First-principles data

With DD-RSH-CAM, we obtain for InCuS₂ [P3m1, #156] a calculated energy band gap of 1.90 eV. In experiments on InCuS2 (I-42d), the band gap is 1.5 eV (optical absorption and thermoreflectance).

Calculations on K2PdF3Br [Amm2] with DFT-PBEsol yield a calculated smallest valence-to-conduction band gap at the same k-point of 1.053 eV.

With PET-OMat-S (machine-learned potential), we obtain for NaCuS [P-6m2] an atomic volume of 18.4 Å³/atom.

Calculations on InGaAl₂P₃As [Cm, #8] with DFT-r2SCAN (remark: without LO-TO splitting) yield a highest optical phonon frequency at Γ of 419 cm^-1.

Calculations on Nb₅V₂ [R3̄m, #166] with DFT-PBEsol yield a DOS within ~0.2 eV of E_F of 1.504 states/eV per atom.

Calculations on NbPt₃ [I4/mmm, #139] with DFT-r2SCAN yield a basal-plane resistivity scaling figure of merit (ρ_0λ) of 12.85 10⁻¹⁶ Ω m² and a ρ_0λ along c of 12.04 10⁻¹⁶ Ω m².

With BEEF-vdW, we obtain for Ru₅Pt₃ [Amm2, #38] an enthalpy of formation of 0.08 eV per atom.

Calculations on SrZrO₂Se [P4mm, #99] with DFT-r2SCAN (remark: without LO-TO splitting) yield a highest optical phonon frequency at Γ of 483 cm^-1.

With DFT-r2SCAN, we obtain for FePdRhGe [F4̄3m, #216] an atomic volume of 13.9 Å³/atom.

Calculations on SrIn4AgPd2 [Immm] with DFT-HSE06 yield an elastic Debye temperature θ_D of 221.3 K.

With DFT-r2SCAN, we obtain for BaSr₂Zn₃O₆ [C2, #5] an effective mass of electrons of 0.38 m_e.

With PET-OMat-S (machine-learned potential), we obtain for Ga2AlPAs2 [I-4m2] (at 2 GPa) an atomic volume of 22.1 Å³/atom.